Calculated properties

Q: What does r²SCAN give for the LaOH(110) surface in F-43m, #216 (t_film = 6.0 Å)?
A: The IP is 4.3 eV.

Q: What does r²SCAN give for the SnSTe(110) surface in Imma, #74 (t_film = 11.1 Å) (remark: doubtful: this method may have relaxed the cell to another structure than the given one)?
A: The IP is 5.8 eV.

Task: estimate the r2SCAN+D3(BJ) result for the Au2Rb4O(010) surface in C2/m, #12 (t_film = 6.5 Å).
Answer: IP 3.0 eV

Measurements on WS2 (R3m) find an ionisation energy of 5.74 eV (film, 1 layer).
Task: estimate the DFT-LDA result for a sheet of 3R-WS2 in R3m (4 layers) (remark: doubtful).
Answer: IP 5.5 eV

Q: What does vdW-DF-C09 give for the GaBaLiP2(001) surface in C2/m, #12 (t_film = 8.3 Å)?
A: The IP is 2.7 eV.

Q: What does GGA-PBEsol give for the (010) surface of InGa2As2Sb in Cm (6.3 Å film)?
A: The IP is 4.9 eV.

Task: estimate the SOGGA result for the ordered CdSe0.6Te0.4(010) surface in R3m, #160 (t_film = 4.4 Å).
Answer: IP 5.6 eV

Q: What does DFT-LDA give for the lithium hexafluorozirconate(10-11) surface in P-31m, #162 (t_film = 9.5 Å)?
A: The IP is 9.8 eV.

Q: What does GGA-PBEsol give for the ilmenite-type zinc metagermanate(10-11) surface in R-3, #148 (t_film = 4.1 Å)?
A: The IP is 6.6 eV.

Task: estimate the r²SCAN result for the NiBa2N2(001) surface in I4/mmm, #139 (t_film = 18.9 Å).
Answer: IP 1.6 eV

Task: estimate the GGA-PBEsol result for a neutral V_S center (4-fold site) in a sheet of tin sesquisulfide (calculated in a cell of 30 atoms).
Answer: IP 5.2 eV

Task: estimate the HISS result for the In2GeTe(110) surface in I-42d, #122 (t_film = 9.0 Å).
Answer: IP 5.1 eV

Task: estimate the HISS result for a thin film exposing the (11-20) face of Al2InNAs2 (~8 Å thick, indexed on the ordered crystal's axes, outermost As replaced by P) (remark: doubtful: the k-points may have missed a band edge, or a crossing of bands).
Answer: IP 6.1 eV

Task: estimate the r²SCAN result for the (010) surface of Li5NBr2 in Immm (9.0 Å film).
Answer: IP 2.9 eV

Task: estimate the HISS result for a Zn_As center (site 2 of 2) in a sheet of As2S2Se (1-in-8 replacement).
Answer: IP 6.5 eV

Task: estimate the HSE result for the (11-20) surface of MgZn3Te4 in P3m1 (6.5 Å film).
Answer: IP 6.1 eV